{"formula": "Dy2O3", "sg": "R-3c, rhombohedral", "xc": "DD-r2SCANH", "remark": "4f levels left out", "computed band gap [eV]": 6.91, "experimental value": "Dy2O3 (Ia-3): band gap 5.0 eV"}
{"formula": "Rh3Ni2La", "sg": "P6/mmm, hexagonal", "case": "(21-30) surface plane, treated as non-magnetic", "xc": "r²SCAN", "work function [eV]": 3.71}
{"formula": "perovskite TaKO3", "xc": "HSE", "volume [Å³/atom]": 12.7, "experimental value": "volume 12.69 Å³/atom (298 K, diffraction)"}
{"formula": "Zn4Be16Se19", "sg": "I-4", "xc": "r2SCAN+rVV10", "volume [Å³/atom]": 17.6}
{"formula": "SrKSiTe3", "sg": "C2/m, monoclinic", "xc": "r²SCAN", "formation energy [eV/atom]": -1.11}
{"formula": "InY3As2Te2", "sg": "R3m, rhombohedral", "xc": "r²SCAN", "formation energy [eV/atom]": -1.39}
{"formula": "ThCdSe3", "sg": "Cmcm, orthorhombic", "case": "(130) surface plane", "xc": "r2SCAN+rVV10", "ionization potential [eV]": 4.89}
{"formula": "Hg2ZnS3", "sg": "Cmc21", "xc": "r2SCAN+rVV10", "flatness of the equilibrium shape": 1.1, "share of the equilibrium shape on its main form of face [%]": 25, "mean surface energy of the equilibrium shape [J/m²]": 0.46, "formation energy of a 5 nm particle [eV per atom]": -0.366}
{"formula": "CsZn4Al5Te12", "sg": "P1", "xc": "r2SCAN+rVV10", "volume [Å³/atom]": 31.5}
{"formula": "Hf18FeBe17Cs2Te18", "sg": "C2, monoclinic", "xc": "r2SCAN+rVV10", "density [g/cm³]": 7.11, "energy above competing phases [meV/atom]": 38, "cohesive energy [eV/atom]": 4.90, "states at Fermi level [per eV per atom]": 0.25}
{"formula": "ZnSmAsO", "sg": "P4/nmm, tetragonal", "xc": "G₀W₀@r2SCAN", "remark": "4f levels left out", "least direct gap by G0W0 from r2SCAN [eV]": 1.96, "excess of the least direct gap over the band gap by G0W0 from r2SCAN [eV]": 0.02, "experimental value": "band gap 1.9 eV (optical)"}
{"formula": "MoVZn2RbO8", "sg": "C2/c, monoclinic", "xc": "r²SCAN", "bulk modulus [GPa]": 28}
{"formula": "Zr3AlSi2Se3", "sg": "Pmmn, orthorhombic", "xc": "r²SCAN", "volume [Å³/atom]": 18.9}
{"formula": "Zr3Si2C2", "sg": "P-3m1", "xc": "GGA-PBEsol", "bulk modulus [GPa]": 161}
{"formula": "CaZrSiS2", "sg": "P4/nmm", "xc": "r²SCAN", "magnetic moment [μB/atom]": 0.00}
{"formula": "Rh2LaB2", "sg": "I4/mmm, tetragonal", "case": "(001) surface plane, alternate slab termination", "xc": "GGA-PBEsol", "surface energy [J/m2]": 1.59}
{"formula": "Sn12Au4Pd11IrSb4", "sg": "Cm, monoclinic", "xc": "r²SCAN", "density [g/cm³]": 10.14, "energy above competing phases [meV/atom]": 35, "cohesive energy [eV/atom]": 3.98, "states at Fermi level [per eV per atom]": 0.40}
{"formula": "Zn2Ni20MoB6", "sg": "Imm2, orthorhombic", "case": "(011) surface plane", "xc": "r²SCAN", "adsorption energy of whole H2O in r2SCAN [eV]": -0.63}
{"formula": "Li2CaSiS4", "sg": "I-42m", "xc": "HSE", "formation energy [eV/atom]": -1.46}
{"formula": "Cr2PdO6", "sg": "P4_2/mnm, tetragonal", "xc": "r²SCAN", "bulk modulus [GPa]": 253}
{"formula": "NbKTeO6", "sg": "P312, trigonal", "xc": "r²SCAN", "formation energy [eV/atom]": -2.00}
{"formula": "Zn5Pt2Sr5", "sg": "C2/m, monoclinic", "case": "neutral vacant Zn site, Zn-rich", "xc": "r²SCAN", "formation energy [eV]": 0.52}
{"formula": "Ti9S28", "sg": "P321, trigonal", "xc": "r2SCAN+rVV10", "density [g/cm³]": 2.84, "energy above competing phases [meV/atom]": 247, "cohesive energy [eV/atom]": 4.41, "states at Fermi level [per eV per atom]": 0.38}
{"formula": "Sr4Bi2O", "sg": "I4/mmm", "xc": "r2SCAN+rVV10", "density [g/cm³]": 5.96, "energy above competing phases [meV/atom]": -72, "cohesive energy [eV/atom]": 3.97}
{"formula": "HfRbAsSe", "sg": "P2_1/m, monoclinic", "case": "start: r²SCAN, carriers: electrons", "xc": "G₀W₀@r2SCAN, with spin-orbit coupling where it matters, averaged at 300 K, over all directions", "mean electron mass by G0W0 [mₑ]": 0.59}
{"formula": "monoclinic Cu2GeS3", "sg": "Cc", "xc": "r²SCAN", "electronic permittivity by r2SCAN": 11.40}
{"formula": "Fe5Si3", "sg": "P63/mcm", "case": "(0001) surface", "xc": "r²SCAN", "surface energy [J/m2]": 1.84}
{"formula": "V2PtMgO8", "sg": "C2/m, monoclinic", "xc": "r2SCAN+U", "density [g/cm³]": 5.10, "energy above competing phases [meV/atom]": 10}
{"formula": "NiAl7", "sg": "Fm-3m", "xc": "r²SCAN", "volume [Å³/atom]": 14.9}
{"formula": "MgInAlP2Se", "sg": "Pc", "xc": "r2SCAN+rVV10", "density [g/cm³]": 3.57, "energy above competing phases [meV/atom]": 50, "cohesive energy [eV/atom]": 3.81}
{"formula": "Al2Ir2Os2ZrHf", "sg": "P-4m2, tetragonal", "case": "(001) surface plane", "xc": "r²SCAN", "remark": "may be polar", "surface energy [J/m2]": 2.86}
{"formula": "KNa2Ge3S6", "sg": "P-1", "xc": "HSE", "computed least direct gap [eV]": 2.78, "computed band gap with spin-orbit coupling [eV]": 2.78, "density [g/cm³]": 2.55, "energy above competing phases [meV/atom]": 14}